Computed values

4H-NbSe2 [P-6m2], sheet, 4L
functional: r²SCAN+D3(BJ)
nearest-neighbor distance averaged over all atoms: 2.597 Å
vertical distance between the top and bottom atoms: 22.43 Å
average interlayer spacing: 6.366 Å

orthorhombic tridymite (SiO2) [C2221], (110) surface, 4.4 Å film
functional: PBEsol+D3(BJ)
computed minimum direct band gap: 5.519 eV
observed: bulk SiO2 (P42/mnm): optical gap = 8.75 eV (single crystal, 290 K, optical absorption threshold)

Pb2SeTe(1 1 0) surface [Pmc21], 12.7 Å thin film
functional: DFT (PBEsol)
CBM depth below vacuum: 3.93 eV

Cu2O(1 1 1) surface [Pn-3m], 7.5 Å thin film
functional: DFT (PBE)
E_vac − E_VBM: 4.85 eV
observed: ionisation energy = 5.62 eV (cuprite, simple cubic, (111) face, 300 K, photoemission with 6 eV laser light)

TiMoAl6 [C2/m]
functional: DFT (PBE)
bulk elastic modulus: 123 GPa

Al, (0001) film, thickness ≈ 12 Å
functional: revPBE
remark: doubtful
density of states within about 0.2 eV of the Fermi energy: 0.481 states/eV per atom

Al3PAsSb(0 1 0) surface [Cm], 4.1 Å thin film
functional: DFT (PBEsol)
surface formation energy: 0.63 J/m^2

Al2PSb [R3m], neutral Al vacancy (next to 1 P and 3 Sb), 28-atom cell
functional: DFT (PBE)
average outward displacement of the defect's nearest neighbors: -0.333 Å
maximum host-atom displacement Δr_max: 0.440 Å